DFT results

## Ti3S3Se2Te (R3), external pressure of 2 GPa
vdW-DF-C09 results
volume: 19.9 Å3/atom

## cubic SnNb3, -1.6% uniaxial deformation along [001]
MACE-MPA-0 (machine-learned potential) results
volume: 18.9 Å3/atom
measured: unstrained SnNb3 (Pm-3n): volume 18.49 Å³/atom (diffraction)

## ZnCuAgAu (F-43m)
PET-OMat-S (machine-learned potential) results
volume: 15.4 Å3/atom

## SnCdPbS3 (P3m1), biaxially strained by +0.75% in the (0001) plane
MS2 results
volume: 23.7 Å3/atom

## Cu3Au-type Pt3Ni
MACE-MPA-0 (machine-learned potential) results
volume: 14.6 Å3/atom

## Pt2Ta5 (I4/mmm)
EAM (force field) results
remark: doubtful: it relaxed to a cell whose proportions differ from the given one's by over 8%
volume: 17.5 Å3/atom

## HfY2C3 (I4/mmm)
DFT (r2SCAN) results
volume: 14.9 Å3/atom

## Ga3InP3As (Amm2)
PBEsol+D3 results
volume: 22.0 Å3/atom